Task: estimate the GGA-PBE result for monoclinic Ge₃Si₃N₈ (C2, no. 5) ((010) biaxial strain, ε = +1%).
Answer: longest Si–X distance (X = first-shell neighbor) 1.778 Å and perpendicular strain ε⊥ along the (010) normal -1.030 %

Q: What does LDA (VWN) give for tetragonal Ir₄NiSi₁₀ (I4/m, no. 87)?
A: The electronic DOS in a window of about ±0.4 eV centered on the Fermi energy is 0.296 states/eV per atom.

Task: estimate the PET-OMAD-S (machine-learned potential) result for monoclinic SnCdTeSe (C2, no. 5).
Answer: bulk elastic modulus 44 GPa

Task: estimate the MACE-MPA-0 (machine-learned potential) result for WO3 (Pm-3m).
Answer: lowest zone-center optical phonon frequency (negative if imaginary) -100.2 1/cm

Task: estimate the GGA-PBEsol result for rhombohedral Cu₂Zn₃O₅ (R3m, no. 160).
Answer: V/N 11.5 Å^3/atom

Task: estimate the GLLB-SC result for orthorhombic GaAlN₂ (Pmn2₁, no. 31) (ε_biax = +3% in the (100) plane, all other strains zero).
Answer: electron band mass 0.25 mₑ

Q: What does PET-OMAD-S (machine-learned potential) give for trigonal ScYGaN₃ (P3m1, no. 156)?
A: The bulk elastic modulus is 187 GPa.

Q: What does GGA-PBE give for orthorhombic GaVS₄ (Cmcm, no. 63) ((001) biaxial strain, ε = -1.6%)?
A: The calculated Eg (direct) is 0.336 eV.

Q: What does GGA-PBEsol give for trigonal TiNb₂MoN₄ (P3m1, no. 156)?
A: The electronic DOS in a window of about ±0.2 eV centered on the Fermi energy is 0.378 states/eV per atom, the polycrystalline shear modulus in the Voigt-Reuss-Hill approximation is 213.7 GPa, the E_VRH is 528.4 GPa, the C11 is 565.2 GPa, the C12 is 211.5 GPa and the C13 is 180.2 GPa.

Q: What does LDA give for orthorhombic NbMoO₄ (Cmmm, no. 65)?
A: The calculated band gap is 0.00 eV.

Task: estimate the HSE result for double perovskite Ba2YBiO6 (Fm-3m) (at 2.5 GPa).
Answer: calculated Eg (direct) 4.062 eV

Q: What does AM05 give for cubic Ta₄N (Pm3̄m, no. 221)?
A: The V/N is 15.3 Å^3/atom.

When HFeO2 (Pnma) is measured, the ordered moment is 3.64 μB (for Fe, at 65 K, by neutron diffraction, on a powder).
Q: What does WC give for γ-HFeO₂ (Cmcm, no. 63) (under 10 GPa pressure) (remark: not the ground state)?
A: The electronic DOS in a window of about ±0.2 eV centered on the Fermi energy is 0.835 states/eV per atom, the spin polarisation in the vicinity of the Fermi level is -25.20 % and the largest local spin magnetic moment μ_spin is 3.245 μB.

Task: estimate the GGA-PBEsol result for tetragonal WMoO₆ (P4/mmm, no. 123) (under 5 GPa pressure).
Answer: lattice parameter along the a axis 3.774 Å, c 7.547 Å, crystal density 5.805 g cm⁻³, ⟨dNN⟩ 1.885 Å, shortest O–X distance (X in the first shell) 1.881 Å and longest O–X distance (X = first-shell neighbor) 1.892 Å

Q: What does LDA (VWN) give for hexagonal TiTaSi₂ (P6̄m2, no. 187)?
A: The electronic DOS in a window of about ±0.2 eV centered on the Fermi energy is 0.429 states/eV per atom and the ⟨vF⟩ is 6.422 10⁵ m/s.

Q: What does LDA give for monoclinic In₄GaPSb₄ (Cm, no. 8) ((010) biaxial strain, ε = +1%)?
A: The calculated band gap is 0.00 eV.

Task: estimate the r2SCAN+D3(BJ) result for trigonal TaSn₂S₅Se (P3m1, no. 156).
Answer: V/N 22.2 Å^3/atom

Q: What does GGA-PBEsol give for AgHF2 (R-3m)?
A: The low-frequency dielectric constant is 6.6.

Q: What does GGA-PBEsol give for rhombohedral ZnRuP₂ (R3m, no. 160) ((0001) biaxial strain, ε = +0.8%)?
A: The lattice parameter along the a axis is 3.752 Å, the c is 18.27 Å, the crystal density is 5.109 g cm⁻³, the ⟨dNN⟩ is 2.262 Å, the shortest Zn–X distance (X in the first shell) is 2.321 Å and the longest Zn–X distance (X = first-shell neighbor) is 2.402 Å.

Task: estimate the GGA-PBEsol result for rhombohedral In₃AlO₆ (R3, no. 146) ((112̄0) biaxial strain, ε = +1%).
Answer: strain energy 1.779 meV atom⁻¹ and average of the two in-plane principal stresses (tension taken as positive) 2.689 GPa

Task: estimate the GGA-PBEsol result for cubic AgMg (Pm3̄m, no. 221).
Answer: electronic DOS in a window of about ±0.2 eV centered on the Fermi energy 0.272 states/eV per atom and ⟨vF⟩ 12.80 10⁵ m/s

Task: estimate the GGA-PBE result for orthorhombic CrMoN₂ (Pmm2, no. 25) (remark: without LO-TO splitting).
Answer: highest optical phonon frequency at Γ 625 1/cm

Task: estimate the LDA result for zinc-blende HgO (remark: doubtful: it includes the strain energy of another functional's geometry).
Answer: structural energy difference relative to the Pnma form 136.4 meV atom⁻¹

Q: What does LDA (VWN) give for hexagonal CuTlO₂ (P6₃/mmc, no. 194) (remark: doubtful)?
A: The electronic DOS in a window of about ±0.2 eV centered on the Fermi energy is 0.276 states/eV per atom.